DFT results

Crystal, Space group, Case, Theory, Remark, Result, experiment
Hf3N2Zr, "Pm, No. 6", -, r2SCAN, -, density 11.68 g/cm³; energy above competing phases 5 meV/atom; cohesive energy 7.09 eV/atom; states at Fermi level 0.40 per eV per atom, -
Al3Gd2Si4, "Cmce, No. 64", -, r2SCAN, -, density 5.10 g/cm³; energy above competing phases 68 meV/atom; cohesive energy 4.55 eV/atom; states at Fermi level 0.32 per eV per atom, -
PtSY2, "Cmcm, No. 63", -, HSE06, -, computed band gap 0.0 eV, -
scheelite-type dysprosium niobate, -, -, HSE06, 4f moments left out, magnetic moment 0.0 μB per atom, -
K4P3, "Cmcm, No. 63", -, r2SCAN, -, largest atomic moment 0.12 μB; magnetisation 0.00 T; lead of parallel spins over the best other order -35 meV per magnetic atom, -
vanadium tetraphosphide, "C2/c, No. 15", -, HSEsol, -, magnetic moment 0.0 μB per atom, -
(11-20) K6MgO4 surface, "P63mc, No. 186", -, r2SCAN+rVV10, -, surface energy 0.5 J/m², -
Cs2NiAs2, Cmcm, "(110) surface, no spin", r2SCAN, -, surface energy 0.2 J/m², -
GeSe4Zn2, "I-42m, No. 121", -, HSE06, -, computed least direct gap 2.53 eV; computed band gap with spin-orbit coupling 2.40 eV, -
Bi3Pd2Sr2, "Cmcm, No. 63", -, r2SCAN+rVV10, -, shear modulus 22 GPa; Young's modulus 58 GPa, -
(102) Cd2SeTe surface, "I-42d, No. 122", -, r2SCAN, -, surface energy 0.3 J/m², -
La3O6Y, "R-3, No. 148", Rb(La), "the study of a defect (r2SCAN, against HSE06's band edges, with one trapped carrier's self-interaction removed)", -, "defect's formation energy in mid-gap, under the growth that favours it 0.38 eV", -
Co2Zr, "Fd-3m, No. 227", -, PBEsol, -, formation energy -0.4 eV per atom, "formation enthalpy -107 kJ/mol (298 K, direct synthesis calorimetry)"
K2Pd2Ge, I4/mmm, -, r2SCAN+rVV10, -, volume 26 Å³ per atom, -
ε-Ag3Sn, "Pmmn, No. 59", -, PBEsol, -, volume 18 Å³ per atom, volume 18.49 Å³/atom (diffraction)
FeNb4S8, "P63/mmc, No. 194", -, r2SCAN, -, volume 18 Å³ per atom, -